DFT results

AM05 gives Ta2GaB (R3m) (on the lattice of Ta2GaC) a theoretical band gap of 0.0 eV. v2-sregTM gives Ag2I4Te (#87) (-0.8% biaxial strain in the (100) plane) a theoretical band gap of 1.7 eV. HSE06 gives aluminum indium tungsten oxide (AlInWO6) (#149) (+2% biaxial strain in the (10-10) plane, other dimensions held) a theoretical band gap of 3.5 eV. B3PW91 gives sodium calcium bismuth oxide (NaCa2BiO) (#123) a theoretical band gap of 1.8 eV. HSE06 gives F2HNa3 (#71) (+1.6% uniaxial strain along [001]) a theoretical band gap of 5.8 eV. DD-RSH-CAM predicts that strontium cadmium oxide (SrCd2O3) (#71) (on the lattice of SrZn2O3) has a theoretical band gap of 2.5 eV. HSE06 predicts that 3C-CSi (#216) (+2.25% shear strain between [110] and [001]) has a theoretical band gap of 2.1 eV. Experimentally, unstrained CSi (3C, F-43m) has a band gap of 2.4 eV (300 K). HSE06 gives palladium silicide (Pd2Si3) (#194) (+2.4% uniaxial strain along [0001], other dimensions held) a theoretical band gap of 0.0 eV. r²SCAN0 predicts that Ge2SeTe (#160) has a theoretical band gap of 1.0 eV. HSE06 gives TaNbW2 intermetallic (#225) a theoretical band gap of 0.0 eV. HSE06 predicts that aluminum vanadium oxide (AlVO4) (#12) has a theoretical band gap of 4.3 eV. HSE06+D3 predicts that beta-GaTe (-2.4% uniaxial strain along [1-100]) has a theoretical band gap of 0.9 eV. Experiment gives GaTe (P63/mmc) a smallest direct gap of 1.45 eV (film, optical transmission). r2SCAN predicts that δ′-NbN (P63/mmc) (-0.5% biaxial strain in the (11-20) plane) has a theoretical band gap of 0.0 eV. When unstrained NbN (δ, cubic, Fm-3m) is measured, the band gap is 0 eV (a metal, no gap). PBEsol0 gives AsGaSeSi (#156) a theoretical band gap of 2.0 eV. HSE06 gives GeO8Ti2Zr (#82) (on the lattice of Hf2ZrGeO8) a theoretical band gap of 3.8 eV. HSE06 gives Br4Cl2CsLiSn (#5) a theoretical band gap of 3.4 eV. HSE06 predicts that Mn3Ir intermetallic (#221) has a theoretical band gap of 0.0 eV. Experiment gives Mn3Ir (Pm-3m) a band gap of 0 eV (L12 (AuCu3 type), metallic, no gap). rVV10 predicts that In4SSeTe4 (#6) (on the lattice of Sb4SSeTe4) has a theoretical band gap of 0.0 eV. HSE06 predicts that scandium indium nitride (ScInN) (#166) has a theoretical band gap of 0.0 eV. evGW0@r²SCAN gives copper cadmium gallium selenide (CuCd2GaSe4) (#121) a theoretical band gap of 0.8 eV. PBEsol gives Pb3Se2Te2Zn (#166) (on the lattice of Pb3CdSe2Te2) (remark: doubtful: the gap is so narrow that the bands may be crossed or inverted) a theoretical band gap of 0.1 eV. HSE06 predicts that Ti2NbCu6 intermetallic (#191) has a theoretical band gap of 0.0 eV. LDA predicts that 1T-HfS2 has a theoretical band gap of 0.9 eV. In experiments on it, the band gap is 1.9 eV. HISS predicts that NiAs-type NbS (-1% uniaxial strain along [1-100]) has a theoretical band gap of 0.0 eV.